The (11-20) face of trigonal SnSi$_4$C$_3$Ge$_2$ [P3m1, #156] (slab thickness = 6.9 Å) was studied in PET-OMAD-S (machine-learned potential), where its surface energy σ equals 0.82 J/m^2.

Within MACE-MPA-0 (machine-learned potential), the neutral O vacancy (V$_{\mathrm{O}}$) (10-fold site) in tetragonal NbZrO$_4$ [P-4m2, #115] (24-site supercell, all Δμ = 0 relative to the elemental phases) is found to have a defect formation enthalpy ΔH$_f$ of 5.34 eV.

Within DFT-PBEsol, rhombohedral Mg$_2$TiSnO$_6$ [R3, #146] is found to have a length of lattice vector a of 5.171 Å and a unit-cell parameter c of 13.96 Å.

The (11-20) face of trigonal In$_2$GaPAs$_2$ [P3m1, #156] (slab thickness = 6.2 Å) was studied in DFT-PBEsol, where its E$_{vac}$ − E$_{CBM}$ equals 4.68 eV.

Within DFT-PBEsol, rhombohedral LiAlS$_2$ [R3m, #160] is found to have a length of lattice vector a of 3.750 Å and a unit-cell parameter c of 19.17 Å.

Within RPBE, a Ge-for-In substitution (Ge$_{\mathrm{In}}$) in monoclinic CuInF$_4$ [C2/m, #12] (1/5 substitution) is found to have a total spin moment per cell of 1 μB and a largest local magnetic moment (spin contribution) of 0.195 μB.

monoclinic PtNi$_4$ [C2/m, #12] was studied in MACE-MPA-0 (machine-learned potential), where its ΔH$_f$ equals -0.03 eV per atom.

hexagonal BaTiTe$_3$ [P6$_3$/mmc, #194] was studied in DFT (LDA), where its D(E) averaged from about 0.4 eV below to about 0.4 eV above E$_F$ equals 0.515 states/eV per atom.

A Bi-for-Sn substitution (Bi$_{\mathrm{Sn}}$) in rhombohedral SnCSi$_6$ [R3m, #160] (1/4 substitution) was studied in LAK, where its D(E) averaged from about 0.4 eV below to about 0.4 eV above E$_F$ equals 0.118 states/eV per atom.

Sb substituting for S (next to 3 W) in WMoS2Se2 [R3m] (1 in 8) was studied in GFN1-xTB (tight binding), where its calculated largest E$_g$ near the Fermi energy equals 0.288 eV and its calculated occupied-unoccupied gap equals 0.000 eV. Measurements on WMoS2Se2 (alloy, P63/mmc) find an optical gap of 1.74 eV (nanostructure, UV-Vis absorbance).

Within DFT-HSE06, orthorhombic ordered Zr$_{0.5}$Ti$_{0.5}$O$_2$ [Pmc2$_1$, #26] is found to have a calculated band gap E$_g$ of 4.33 eV. In experiments on Zr0.5Ti0.5O2 (alloy, Pbcn), the band gap is 3.65 eV (diffuse reflectance at room temperature).

The (1 0 0) face of tetragonal SnSi$_2$Ge$_3$ [I-4m2, #119] (4.1 Å thick hydrogen-passivated film) was studied in PBE0@PBE, where its E$_{vac}$ − E$_{CBM}$ equals 2.57 eV.